Computed values

Task: estimate the r2SCAN result for the (111) facet of tetragonal ThSbSe (P4/nmm).
Answer: γ_surf 0.59 J/m^2

Q: What does r2SCAN give for the (20-21) facet of trigonal Ti6Ga2O (P-3m1) (remark: on (20−21), with the saddle 0.47 eV below the gas)?
A: The dissociative adsorption barrier of gas-phase H2 (r2SCAN) is 0 eV.

Task: estimate the r2SCAN result for Zr6PtGa (Pm-3).
Answer: shear modulus μ 45 GPa and Young's modulus E 120 GPa

Task: estimate the r²SCAN+rVV10 result for tetragonal CaCu6Ge2 (I4/mmm).
Answer: ΔEf -0.18 eV atom⁻¹

Task: estimate the RPBE result for the (0001) facet of α-Sc (slab: large).
Answer: DFT-RPBE adsorption energy E_ads of H -0.97 eV

Task: estimate the RPBE result for the (100) surface of Mn11Ge8 (Pnma).
Answer: DFT-RPBE adsorption energy E_ads of H -0.65 eV

Q: What does r2SCAN give for the (150) facet of orthorhombic Ca2InN (Cmcm)?
A: The E_vac − EF is 2.95 eV.

Q: What does a Pourbaix diagram (r²SCAN, with tabulated energies of ions and oxides) give for monoclinic Ca3HfSi2O9 (P21/c) (pH: 7)?
A: The ΔG_pbx (pH 7, 1.23 V) is 0.16 eV atom⁻¹, the mole fraction of constituent elements other than O and H leached or evolved as gas at 1.23 V, pH 7 is 67 % and the volume ratio of oxygen-containing solid products to the parent phase at pH 7 and 1.23 V is 0.3.

Task: estimate the r²SCAN+rVV10 result for the (010) facet of monoclinic Cd3O2S (Cc).
Answer: semilocal EA 5.86 eV and VBM depth below vacuum (semi-local functional) 6.24 eV

Task: estimate the the study of adsorption in HSE06 (starting from r²SCAN's structures) result for the (010) facet of M'-type LuTaO4.
Answer: ΔE_ads(OH) at the HSE06 level 2.32 eV

Task: estimate the r²SCAN+rVV10 result for C2H6P2S6 (P21/c).
Answer: net magnetic moment μ 0.00 μB/atom

Q: What does HSE06 give for defect chalcopyrite ZnGa2Se4 (I-4)?
A: The HSE06 hole complexity factor is 1.5, the smallest eigenvalue of the HSE06 hole effective mass tensor is 0.79 mₑ, the mh* in the heaviest direction (HSE06) is 0.80 mₑ, the HSE06 minimum direct VB1–VB2 splitting near the VBM is 0.02 eV, the assured p-type complexity factor at the HSE06 level is 1.5 and the assured hole DOS mass mdh calculated with the HSE06 hybrid functional is 1.03 mₑ.

Task: estimate the r2SCAN result for Hf2Nb2C3 (R-3m).
Answer: net magnetic moment μ 0.00 μB/atom

Q: What does r²SCAN+rVV10 give for monoclinic Ba2SiTe2S2 (P21/m)?
A: The volume per atom is 31.4 Å^3/atom.

Task: estimate the r²SCAN+rVV10 result for orthorhombic Mg2Ga2O5 (Ima2).
Answer: ΔEf -2.43 eV atom⁻¹

Task: estimate the r2SCAN result for tetragonal Sr2MgAg2 (P4/mbm).
Answer: volume per atom 29.8 Å^3/atom

Task: estimate the r²SCAN+rVV10 result for the (230) facet of orthorhombic ordered Mg0.75Zn0.25Se (Pmn21).
Answer: γ_surf 0.56 J/m^2

Task: estimate the r2SCAN result for the (101) facet of orthorhombic CoB (Cmcm) (no spin).
Answer: γ_surf 2.37 J/m^2

Task: estimate the HSE06 result for BaGeMoO6 (Fddd).
Answer: calculated smallest direct gap 4.23 eV, calculated band gap with SOC 4.22 eV, ρ_calc 4.56 g/cm3 and formation energy ΔEcp relative to the most competing phases 137 meV atom⁻¹

Task: estimate the r2SCAN result for the (111) facet of cubic Y3Al (Pm-3m).
Answer: E_vac − EF 3.49 eV

Task: estimate the r2SCAN result for orthorhombic Ca26CuF54 (Immm).
Answer: ΔEf -4.16 eV atom⁻¹

Q: What does r2SCAN give for the (221) facet of tetragonal Y2InGe2 (P4/mbm)?
A: The γ_surf is 0.95 J/m^2.

Q: What does r2SCAN give for the (211) surface of ZrWTc2 (Fm-3m)?
A: The E_vac − EF is 3.76 eV.

As measured, CdTe (F-43m) has a band gap of 1.4 eV (p-type electrode).
Task: estimate the an optimally tuned hybrid with spin-orbit coupling result for zinc blende CdTe.
Answer: calculated electronic band gap 1.60 eV

Q: What does r²SCANh give for monoclinic Cu16Zn8Sn7NbS32 (Cm)?
A: The ρ_calc is 4.57 g/cm3 and the formation energy ΔEcp relative to the most competing phases is 26 meV atom⁻¹.

Q: What does HSE06 give for Cu3ZnNi4V16O48 (C2)?
A: The volume per atom is 13.2 Å^3/atom.

Q: What does r2SCAN give for orthorhombic TiNb2Mo (Immm)?
A: The shear modulus μ is 50 GPa and the Young's modulus E is 138 GPa.

In experiments on SbSiTe3 (R-3), the band gap is 0.6 eV (powder, optical absorption edge).
Q: What does HSE06 give for SbSiTe3 (R-3)?
A: The calculated smallest direct gap is 1.13 eV and the calculated band gap with SOC is 0.85 eV.

Q: What does r2SCAN give for orthorhombic Fe3Co5 (Cmmm)?
A: The ρ_calc is 8.51 g/cm3, the formation energy ΔEcp relative to the most competing phases is 15 meV atom⁻¹, the cohesive energy of the solid is 4.84 eV atom⁻¹ and the electronic density of states at the Fermi level N(EF) is 0.67 per eV per atom.

Task: estimate the r²SCAN+rVV10 result for monoclinic ordered AuAlTe1.5Se0.5 (C2).
Answer: net magnetic moment μ 0.00 μB/atom

Task: estimate the the study of doping limits (r²SCAN+rVV10, against HSE06's band edges) result for tetragonal LiInO2 (I41/amd).
Answer: n-type doping limit below the CBM -0.01 eV and p-type doping limit above the VBM 1.26 eV

Q: What does HSE06 give for monoclinic Mg2HgSe3 (Cc)?
A: The calculated smallest direct gap is 2.15 eV and the calculated band gap with SOC is 2.04 eV.